DFT results

V2GaC MAX phase(10-10) surface, 10.0 Å thick
functional: r²SCAN
density of states within about 0.2 eV of the Fermi level: 0.730 states/eV per atom

rhombohedral perovskite LaCrO3
functional: r²SCAN
remark: not the ground state
density: 6.714 g/cm³
mean distance to the nearest neighbour: 2.067 Å
lattice constant a: 5.552 Å
lattice constant c: 13.28 Å
mean distance from Cr to its 6 nearest neighbours: 1.983 Å
experiment: a = 5.53, c = 13.354 Å (diffraction); LaCrO3 (perovskite, Pnma): density 6.74 g/cm³

yttrium scandium indium nitride Y2Sc2In3N7 (#160), neutral V_{In} (site 1 of 3), 42-atom cell, chemical potentials of the pure elements
functional: vdW-DF-cx
remark: doubtful: it includes the strain energy of another functional's geometry
formation energy: 5.4 eV

C (#166), S_{C} (site 2 of 2), substituted fraction x = 1/52
functional: r2SCAN+rVV10
lattice constant a: 2.465 Å
lattice constant c: 21.14 Å
mean distance from the doped site to its 3 nearest neighbours: 1.720 Å
change in volume per atom: 4.219 %

rubidium niobium chloride RbNbCl6 (#148), (11-20) surface, 4.7 Å thick
functional: GGA-PBEsol
theoretical band gap: 2.3 eV

La2RhIn8 (Cmmm), Pb substituting for In (site 1 of 3), 1 in 24
functional: r²SCAN
density of states within about 0.4 eV of the Fermi level: 0.381 states/eV per atom

intermetallic FeCo7Ni4 (#8), Cu_{Ni} (next to 3 Co, 2 Fe and 7 Ni), substituted fraction x = 1/12
functional: GGA-PBEsol
lattice constant a: 12.79 Å
lattice constant b: 2.455 Å
lattice constant c: 8.022 Å
mean distance from the doped site to its 12 nearest neighbours: 2.475 Å
change in volume per atom: 0.230 %

intermetallic La4NiPd3Zn2 (#8)
functional: GGA-PBEsol
density: 8.239 g/cm³
mean distance to the nearest neighbour: 2.753 Å
lattice constant a: 7.191 Å
lattice constant b: 8.526 Å
lattice constant c: 7.170 Å
β of the conventional cell: 102.6 °